trigonal ordered AlP0.5Sb0.5 [P3m1, #156] (0.5 GPa) was studied in r2SCAN+D4, where its volume equals 24.3 Å³/atom.
Within PET-MAD-S 1.6 (machine-learned potential), PdCuSnSb [P3m1] is found to have a volume of 19.7 Å³/atom.
zinc-blende AlP [F-43m, #216] was studied in GGA-PBEsol, where its volume equals 20.4 Å³/atom.
rock-salt NaBr [Fm-3m] (at 6 GPa) was studied in GGA-PBE, where its volume equals 22.7 Å³/atom. Experiment gives NaBr (Fm-3m) at ambient pressure a volume of 26.64 Å³/atom (diffraction).
Within GFN1-xTB (tight binding), zinc-blende BP [F-43m, #216] (uniaxially strained by -2.4% along [111]) is found to have a volume of 11.8 Å³/atom. Experimentally, unstrained BP (F-43m) has a volume of 11.77 Å³/atom (diffraction).
Within PET-OMat-S+D3(BJ) (machine-learned potential), Ca2PI [R-3m] is found to have a volume of 28.4 Å³/atom. In the lab, it shows a volume of 29.75 Å³/atom (diffraction).
tetragonal Al2RuNi [P4/mmm, #123] was studied in GGA-PBEsol, where its volume equals 12.5 Å³/atom.
cubic C [Fd-3m, #227] ((001) plane strained biaxially by +0.8%) was studied in PET-OMAD-S (machine-learned potential), where its volume equals 5.7 Å³/atom. As measured, unstrained C (Fd-3m) has a volume of 5.67 Å³/atom (303 K, diffraction).
PdAl [P213] was studied in r²SCAN, where its volume equals 14.4 Å³/atom.
cubic Mg2Si [Fm-3m, #225] was studied in GGA-PBEsol, where its volume equals 21.1 Å³/atom. Measurements on it find a volume of 21.22 Å³/atom (diffraction).
Within PBE+D4, β-AlLi [Fd-3m, #227] is found to have a volume of 15.6 Å³/atom.
tetragonal Zr2HfN3 [I4/mmm, #139] was studied in DFT-LDA, where its volume equals 11.4 Å³/atom.
Within GGA-PBE, tetragonal MoWNb [I4mm, #107] is found to have a volume of 16.5 Å³/atom.
Within GGA-PBE, cubic SnNb6Sb [Pm-3, #200] is found to have a volume of 18.7 Å³/atom.
zinc-blende InP [F-43m] (+1% biaxial strain in the (111) plane) was studied in Vashishta (force field), where its volume equals 25.6 Å³/atom. Experiment gives unstrained InP (F-43m) a volume of 25.41 Å³/atom (diffraction).
TiNb3 [P4/mmm] was studied in r²SCAN, where its volume equals 17.8 Å³/atom.